Task: estimate the DFT-r2SCAN result for La4Si2O in I4/mmm, tetragonal.
Answer: ρ_calc 5.546 g/cc, average distance from each atom to its closest neighbor 2.733 Å, a-axis length 4.794 Å, cell length c 16.36 Å and mean Si-site bond distance (CN = 9) 3.327 Å

Task: estimate the PBEsol+DMFT result for MnPd5 in Amm2, orthorhombic (+0.75% uniaxial strain along [100]).
Answer: largest long-lived d-shell local moment in the paramagnetic state 4.146 Bohr magnetons and largest instantaneous d-shell magnetic moment 4.219 Bohr magnetons

Q: What does HISS give for C12F8N4O2 in C2/m, monoclinic?
A: The calculated band gap Eg is 2.6 eV.

Task: estimate the GFN1-xTB (tight binding) result for Bi2SbSe4 in Imma, orthorhombic (remark: doubtful: it relaxed to a cell whose proportions differ from the given one's by over 8%).
Answer: bulk modulus K 68 GPa

Q: What does DFT-r2SCAN give for In5CN4 in I4/m, tetragonal?
A: The N(E) within ~0.2 eV of EF is 0.465 states/eV per atom.

Q: What does rev-vdW-DF2 give for NbVSSe3 in P3m1, trigonal?
A: The atomic volume is 20 Å^3/atom.

Q: What does DFT-r2SCAN give for InNiSb in F-43m, cubic?
A: The bulk modulus K is 94 GPa.

Q: What does DFT-r2SCAN give for ordered Mg0.25Hg0.75Se in C2/m, monoclinic?
A: The atomic volume is 25 Å^3/atom.

Task: estimate the HSE06+D3 result for C6Al2Cl10N2S4 in P-1, triclinic.
Answer: atomic volume 23 Å^3/atom
As measured, C6Al2Cl10N2S4 (P-1) has a volume of 22.63 Å³/atom (293 K, diffraction).

Task: estimate the DFT-PBEsol result for ScAgCr2O8 in I-4m2, tetragonal (at 8 GPa).
Answer: atomic volume 11 Å^3/atom

Task: estimate the N12 result for Ba2TaNbO6 in P4/mmm, tetragonal.
Answer: N(E) within ~0.2 eV of EF 0.262 states/eV per atom

Q: What does DFT-PBEsol give for ilmenite-type ZnSiO3 (+1.2% uniaxial strain along [0001]) (remark: doubtful)?
A: The hole effective mass (harmonic mean over directions) is 2.565 m_0.